Simulation summary

formula; symmetry; system; method; remark; result; measured
Na2CdSnS4; I-4; (100) surface, 9.7 Å film; hybrid DFT (HSE06); -; ionization potential (IP) 6.36 eV; -
Ca3Au9Sn2; C2/m; neutral He interstitial, 28-atom cell; DFT-PBEsol; -; electronic DOS in a window of about ±0.4 eV centered on the Fermi energy 0.359 states/eV per atom; -
Zr8Au; I4/mmm; -; hybrid DFT (HSE06); doubtful: it includes the strain energy of another functional's geometry; formation enthalpy -0.04 eV atom⁻¹; -
tetragonal CoFe7; No. 139; neutral point defect Vac_{Co}, 32-atom supercell, Co-rich conditions; DFT (r2SCAN); -; defect formation energy 2.79 eV; -
monoclinic Ag3Pt5; No. 8; neutral point defect O_{i}, 32-atom supercell, Pt-rich conditions; DFT-PBEsol; -; defect formation energy 1.54 eV; -
tetragonal Pd3Co5; No. 139; -; PET-OMat-S (machine-learned potential); -; bulk modulus K 161 GPa; -
La3GaO; P4/mmm; neutral Ga interstitial, 25-atom cell; DFT (LDA); -; electronic DOS in a window of about ±0.4 eV centered on the Fermi energy 0.742 states/eV per atom; -
tetragonal RuV7 (100); No. 139; 4.2-Å-thick slab; r2SCAN+SOC; -; theoretical VBM–CBM gap 0.00 eV; -
tetragonal BiSn2Ga2 (101); No. 139; 7.5-Å-thick slab; DFT-PBEsol; doubtful; electronic DOS in a window of about ±0.2 eV centered on the Fermi energy 0.461 states/eV per atom; -
Hf2Rh; Fd-3m; -; MS-B86bl; -; electronic DOS in a window of about ±0.4 eV centered on the Fermi energy 0.871 states/eV per atom; -
Ca4Cd2AsPSb2; Cm; -; DFT (r2SCAN); -; formation enthalpy -1.02 eV atom⁻¹; -
Au2CuZn4; R-3m; -; WC; -; electronic DOS in a window of about ±0.2 eV centered on the Fermi energy 0.275 states/eV per atom; -
triclinic Se2S; No. 1; neutral point defect Vac_{Se} (site 2 of 4), 36-atom supercell, S-rich conditions; HSE06+D3(BJ); doubtful: it includes the strain energy of another functional's geometry; defect formation energy 0.69 eV; -
monoclinic In4La3Mg2 (010); No. 12; 5.0-Å-thick slab; DFT (r2SCAN); -; "average distance from each atom to its closest neighbor 3.096 angstrom; film thickness measured between the outermost atomic centers 3.028 angstrom; shortest interatomic distance d_min 2.983 angstrom"; -
monoclinic Cd4Mg2S2TeSe3; No. 5; -; hybrid DFT (HSE06); -; theoretical VBM–CBM gap 0.79 eV; -
orthorhombic ordered YSc1.5In0.5N3; No. 47; point defect Al_{In}, 1 of 4 replaced; DD-RSH-CAM; -; "theoretical largest eigenvalue gap in the neighborhood of the Fermi level 1.648 eV; theoretical electronic gap between occupied and empty levels 1.648 eV"; -
monoclinic Zn5AuCa6; No. 12; point defect In_{Zn} (next to 8 Ca), 1 of 15 replaced; hybrid DFT (HSE06); doubtful: it includes the strain energy of another functional's geometry; ΔE_sub -0.69 eV; -
orthorhombic PdK2S2; No. 36; neutral point defect Vac_{S} (site 1 of 2), 30-atom supercell, referenced to the pure elements; DFT (r2SCAN); -; defect formation energy 2.77 eV; -
orthorhombic Ag2MgGeS4; No. 31; point defect Sb_{Ge}, 1 of 4 replaced; DFT-PBEsol; -; "total magnetic moment per cell 0.926 μ_B; maximum atom-resolved spin moment 0.133 μ_B"; -
monoclinic BiIn2SbTe4; No. 10; point defect P_{Te} (next to 2 Bi, 3 In and 1 Sb), 1 of 16 replaced; hybrid DFT (HSE06); -; theoretical electronic gap between occupied and empty levels 0.000 eV; -
BaPd2Au4; I4/mmm; neutral Au vacancy, 28-atom cell; DFT (r2SCAN); -; electronic DOS in a window of about ±0.4 eV centered on the Fermi energy 0.384 states/eV per atom; -
cubic Ir7W; No. 225; neutral point defect Ir_{W}, 32-atom supercell, W-rich conditions; DFT-PBEsol; -; defect formation energy 1.51 eV; -
rhombohedral NbZrHf2N4; No. 166; point defect Pb_{Zr}, 1 of 4 replaced; DFT-PBEsol; -; electronic DOS in a window of about ±0.4 eV centered on the Fermi energy 0.338 states/eV per atom; -
InGa3N2Sb2; R3m; neutral Ga vacancy (next to 4 Sb), 32-atom cell, from the pure elements; hybrid DFT (HSE06); doubtful: it includes the strain energy of another functional's geometry; defect formation energy -0.38 eV; -
hcp Ba; No. 194; -; DFT-PBEsol; -; average volume per atom 57.6 A^3/atom; Ba (Im-3m): volume = 63.44 Å³/atom (300 K, diffraction)
Sc6RuSe2; P-62m; -; MS-B86bl; -; electronic DOS in a window of about ±0.4 eV centered on the Fermi energy 0.935 states/eV per atom; -
orthorhombic Co2RhRb2S4 (110); No. 69; 9.8-Å-thick slab; DFT (r2SCAN); -; E_surf 0.81 J/m^2; -
trigonal ordered WVS2.5Se1.5; No. 156; neutral point defect Va_{V} (next to 6 S), 36-atom supercell; DFT (r2SCAN); -; "electronic DOS in a window of about ±0.4 eV centered on the Fermi energy 0.169 states/eV per atom; maximum atom-resolved spin moment 0.978 μ_B"; -
rhombohedral CuGeAsS; No. 160; -; DFT-PBEsol; -; "elastic stiffness coefficient c33 158.0 GPa; elastic stiffness coefficient c44 30.34 GPa; Poisson's ratio ν_H in the Hill approximation 0.301; longitudinal wave speed c_L in a polycrystal 4.966 km/s; v_t (polycrystal) 2.649 km/s; Debye temperature Θ_D from the average sound velocity 326.1 K"; -
trigonal Cd2MgSe3 (10-10); No. 164; 10.3-Å-thick slab; DFT (r2SCAN); -; ionization potential (IP) 5.17 eV; -
orthorhombic IrHf2Si2 (100); No. 71; 3.8-Å-thick slab; DFT (r2SCAN); -; vacuum work function 4.36 eV; -
monoclinic ZnIrSrO5; No. 15; neutral point defect Vac_{Zn}, 32-atom supercell, referenced to the pure elements; DFT (r2SCAN); -; defect formation energy 4.31 eV; -